Computed values

When BaSc₂Si₂O₈ (P3̄c1, no. 165) is calculated with rigid-ion Morse (force field) (remark: doubtful: it relaxed to a cell whose proportions differ from the given one's by over 8%), the volume is 17.0 Å³ per atom.

When ordered Sn₁.₅Ge₁.₅P₄ (R3, no. 146) is calculated with r2SCAN, the volume is 22.6 Å³ per atom.

We ran r2SCAN on BaFe₂P₂ (barium iron phosphide) (I4/mmm, no. 139) (at 10 GPa) and found that its volume is 16.4 Å³ per atom. In experiments on BaFe2P2 (I4/mmm) at ambient pressure, the volume is 18.35 Å³/atom (diffraction).

When NbW₂MoS₈ (niobium tungsten molybdenum sulfide) (P3m1, no. 156) (+1% biaxial strain in the (0001) plane) is calculated with PBE+D3(BJ), the volume is 17.9 Å³ per atom.

When ordered PtGe₀.₂₅Si₀.₇₅ (Cm, no. 8) is calculated with PBEsol, the volume is 15.3 Å³ per atom.

When hafnium(IV) oxide (HfO₂) (P4₂/nmc, no. 137) is calculated with PBE, the volume is 11.2 Å³ per atom. When HfO2 (P21/c) is measured, the volume is 11.53 Å³/atom (diffraction).

We ran bond-order (force field) on ZnTe (F-43m) (-1% biaxial strain in the (001) plane) and found that its volume is 27.2 Å³ per atom. Experiment gives unstrained ZnTe (F-43m) a volume of 28.22 Å³/atom (diffraction).

When TaW₃ intermetallic (Pm3̄n, no. 223) (-1% biaxial strain in the (110) plane) is calculated with LDA, the volume is 16.0 Å³ per atom.